Formula  Symmetry  Case  Theory  Atomic volume [Å³/atom]  lab value
rhombohedral Cd2Zn2S3Se  R3m  under uniaxial strain of +3% in the [0001] direction  r2SCAN meta-GGA  23.4  -
trigonal InGa3Se3S  P3m1  -  PBE+D3(BJ)  24.8  -
FeGa3  P42/mnm  -  MACE-MPA-0 (machine-learned potential)  15.8  volume = 16.07 Å³/atom (diffraction)
GeSi7  P-4m2  -  GFN1-xTB (tight binding)  22.2  -
Pd3AuSn2  P-3m1  +1% uniaxial strain along [1-100]  DFT (PBEsol)  17.0  -
wurtzite aluminum antimonide  -  at 0.5 GPa  MACE-MPA-0 (machine-learned potential)  29.7  AlSb (F-43m) at ambient pressure: volume = 28.86 Å³/atom (diffraction)
hexagonal manganese(II) telluride  P6_3/mmc  -  SevenNet-0 (machine-learned potential)  23.7  MnTe (Fm-3m): volume = 26.73 Å³/atom (diffraction)
tetragonal WMoO6  P4/n  biaxial ε∥ = +1.5%, (001) plane  DFT (PBE)  14.5  -
hexagonal HfTaFe4  P6_3mc  -  PET-OMat-S (machine-learned potential)  13.5  -
monoclinic MgZnO2  Cm  -  DFT (PBE)  9.9  -
chalcopyrite cadmium tin arsenide  -  -  revPBE  30.8  -
orthorhombic PdNi3  Cmmm  -  DFT-LDA  11.2  -
hexagonal Ca2Br3I  P-6m2  -  DFT-LDA  38.6  -
alpha-lithium metaaluminate  -  biaxial ε∥ = -2.4%, (0001) plane  rigid-ion Morse (force field)  7.7  unstrained LiAlO2 (P41212): volume = 10.52 Å³/atom (diffraction)
trigonal KEuAg2As2  P-3m1  -  DFT (PBEsol)  24.4  -
monoclinic GaAlNSb  Cm  -  PET-MAD-S 1.6 (machine-learned potential)  18.4  -
CaZn2NSb  Pmmm  -  PET-OMAD-S (machine-learned potential)  17.4  -
TlNbSn2  P63mc  -  PET-MAD-S 1.6 (machine-learned potential)  23.7  -
wurtzite aluminum nitride  -  under uniaxial strain of -1.6% in the [11-20] direction  PET-MAD-S 1.6 (machine-learned potential)  10.3  unstrained AlN (P63mc): volume = 10.43 Å³/atom (diffraction)
rhombohedral Sn2Si3Ge5  R3m  -  PET-OMAD-S (machine-learned potential)  24.0  -
tetragonal InZn4As3  P4/mmm  -  PET-OMAD-S (machine-learned potential)  19.9  -
monoclinic Au2AgSn  C2/m  at 0.5 GPa  MACE-MPA-0 (machine-learned potential)  19.8  -
wurtzite zinc(II) selenide  P6_3mc  -  SevenNet-l3i5 (machine-learned potential)  23.7  volume = 22.39 Å³/atom (diffraction)
MgCo6Ge6  P6/mmm  +1.5% biaxial strain in the (0001) plane  PET-OMAD-S (machine-learned potential)  13.0  unstrained MgCo6Ge6 (P6/mmm): volume = 13.27 Å³/atom (diffraction)
hexagonal Ga2TeSe  P-6m2  at 8 GPa  MACE-MPA-0+D3(BJ) (machine-learned potential)  23.0  -
tetragonal W2Mo2GeSi7  P4mm  biaxial ε∥ = -2.4%, (001) plane  PET-OMat-S (machine-learned potential)  13.3  -
trigonal Ga3AlP4  P3m1  -  DFT-LDA  20.1  -
tetragonal hafnium dioxide  P4_2/nmc  -  MACE-MPA-0 (machine-learned potential)  11.3  HfO2 (P21/c): volume = 11.53 Å³/atom (diffraction)
fcc aluminum  -  -  EAM (force field)  16.6  volume = 16.41 Å³/atom (diffraction)
W2V2S7Se  Pm  -  PBE+D3(BJ)  17.2  -
monoclinic ScHO2  P2_1/m  -  MACE-MPA-0+D3(BJ) (machine-learned potential)  9.1  -
orthorhombic SnSiO4  Cmmm  biaxial ε∥ = +0.8%, (001) plane  DFT (PBEsol)  10.1  -